Task: estimate the GGA-PBE result for the (001) FeB-type YNi surface (10.8-Å-thick slab) (remark: doubtful: the k-mesh, or the interpolation on it, may be too coarse).
Answer: DOS within ~0.2 eV of EF 0.686 states/eV per atom

Q: What does SCAN give for Fe2AsCl (No. 99)?
A: The DOS within ~0.4 eV of EF is 0.500 states/eV per atom, the spin polarisation near the Fermi level is -9.07 % and the largest local magnetic moment (spin contribution) is 2.637 μ_B.

Q: What does HSE06@PBE give for the (11-20) surface of InAl2As3 (P3m1) (6.2 Å film)?
A: The EA is 4.55 eV.

Q: What does r²SCAN give for the (11-20) HfNb2VC4 surface (No. 160) (4.7-Å-thick slab)?
A: The DOS within ~0.2 eV of EF is 0.443 states/eV per atom.

Task: estimate the GGA-PBE result for a neutral In-on-Al antisite (InAl) (site 1 of 2) in InAl2N3 (No. 36) (relative to the pure elements, supercell of 24 atoms) (remark: doubtful: it includes the strain energy of another functional's geometry).
Answer: E_f 3.55 eV

Task: estimate the mBJ result for MnZnS2 (P3m1) (remark: not the ground state).
Answer: largest local magnetic moment (spin contribution) 4.267 μ_B

Q: What does PET-OMat-S (machine-learned potential) give for the (11-20) surface of In2NSb (R3m) (5.8 Å film)?
A: The surface energy γ is 0.30 J m⁻².

Task: estimate the GGA-PBEsol result for a sheet of SnSSe.
Answer: directional harmonic mean hole mass ⟨1/mh*⟩⁻¹ 0.382 m₀

Task: estimate the GGA-PBEsol result for the (11-20) Zn3S2Se surface (No. 156) (3.9-Å-thick slab).
Answer: mean nearest-neighbor separation 2.264 Å, extent of the slab's atomic coordinates along the surface normal 2.539 Å and shortest interatomic distance 2.239 Å

Q: What does PBEsol+D3 give for the (11-20) In2BAs3 surface (No. 156) (8.0-Å-thick slab) (remark: doubtful: it includes the strain energy of another functional's geometry)?
A: The surface energy γ is 0.42 J m⁻².

Task: estimate the GGA-PBEsol result for the (11-20) CaIn2 surface (No. 194) (9.7-Å-thick slab).
Answer: work function φ 4.02 eV

Task: estimate the HSEsol result for a neutral Se-on-Te antisite (SeTe) (site 2 of 8) in a sheet of Bi5SbSeTe8 (calculated in a cell of 30 atoms) (remark: doubtful: the reference from which the result counts may be unsound).
Answer: EA 4.63 eV

Task: estimate the GGA-PBE result for the (001) rocksalt YBi surface (18.7-Å-thick slab) (remark: doubtful: it includes the strain energy of another functional's geometry).
Answer: surface energy γ 0.44 J m⁻²

When CoSi2 (Fm-3m) is measured, the formation enthalpy is -24.6 kcal/mol (298 K).
Task: estimate the LDA result for fluorite-type CoSi2 (No. 225) (remark: doubtful: it includes the strain energy of another functional's geometry).
Answer: formation energy -0.51 eV atom⁻¹

Q: What does GGA-PBE give for a neutral O vacancy (VO) in CaSO4 (No. 216) (relative to the pure elements, supercell of 24 atoms)?
A: The E_f is 3.03 eV.

Task: estimate the HSE06@PBE result for a nanosheet of BiSb3SeTe5 (No. 8) (number of layers: 1).
Answer: EA 4.07 eV

When BN (hexagonal, P63/mmc) is measured, the band gap is 6.4 eV (approximate).
Task: estimate the PBEsol0 result for w-BN (No. 186).
Answer: calculated widest gap in the density of states around EF 7.134 eV and calculated E_LUMO − E_HOMO 7.134 eV

Q: What does SevenNet-l3i5+D3(BJ) (machine-learned potential) give for an As-on-Se substitution (AsSe) (site 1 of 6) in HfZrSnSe6 (No. 156) (1 out of 24)?
A: The ΔE_sub is 0.97 eV.

Task: estimate the GGA-PBE result for the (001) MnS2 surface (No. 205) (5.4-Å-thick slab).
Answer: ionization potential (IP) 4.67 eV

Q: What does GGA-PBE give for a neutral O vacancy (VO) (site 2 of 2) in BaO2 (No. 62) (O-rich limit, 24-atom supercell)?
A: The E_f is 0.66 eV.

When bulk Ag (Fm-3m) is measured, the band gap is 0 eV (a metal, no gap).
Q: What does r2SCAN+D3(BJ) give for the (0001) 4H hexagonal Ag surface (7.0-Å-thick slab)?
A: The calculated VBM–CBM gap is 0.00 eV.

Task: estimate the LDA+SOC result for a nanosheet of HfSTe (No. 156) (2-layer).
Answer: DOS within ~0.2 eV of EF 0.244 states/eV per atom

Q: What does GGA-PBE give for a neutral H interstitial (H_i) in HfSnSi2O8 (No. 119) (calculated in a cell of 36 atoms)?
A: The largest host-atom relaxation distance is 0.442 Å.

Q: What does vdW-DF give for the (110) B3 MgSe surface (8.4-Å-thick slab)?
A: The EA is 3.32 eV.

Q: What does LDA (VWN) give for the (010) WMo surface (No. 65) (6.7-Å-thick slab) (remark: doubtful: it includes the strain energy of another functional's geometry)?
A: The surface energy γ is 3.53 J m⁻².

Task: estimate the GGA-PBE result for the (100) rutile SnO2 surface (No. 136) (9.7-Å-thick slab).
Answer: surface energy γ 1.06 J m⁻²

When MgGeO3 (C2/c) is measured, the volume is 10.88 Å³/atom (293 K, diffraction).
Q: What does rigid-ion Morse (force field) give for MgGeO3 (No. 12)?
A: The volume per atom is 10.7 Å3/atom.

Q: What does GGA-PBE give for a neutral Ti vacancy (VTi) in TiTaSi4 (No. 22) (calculated in a cell of 36 atoms)?
A: The mean outward relaxation of the nearest neighbours around the defect is -0.030 Å and the largest host-atom relaxation distance is 0.142 Å.

Q: What does GGA-PBE give for Ba2MgReO6 (Fm-3m)?
A: The largest local magnetic moment (spin contribution) is 0.696 μ_B.

Task: estimate the GGA-PBE result for the (10-10) WCu5 surface (No. 182) (11.7-Å-thick slab).
Answer: surface energy γ 2.02 J m⁻²

Q: What does r²SCAN give for a neutral Hf vacancy in Hf3TiO8 (P-43m) (24-atom cell)?
A: The total spin magnetic moment of the cell is 4 μ_B and the largest local magnetic moment (spin contribution) is 0.503 μ_B.

Task: estimate the GGA-PBEsol result for Fe substituting for Al in Ti3Al (P63/mmc) (1 in 6).
Answer: ΔE_sub 1.61 eV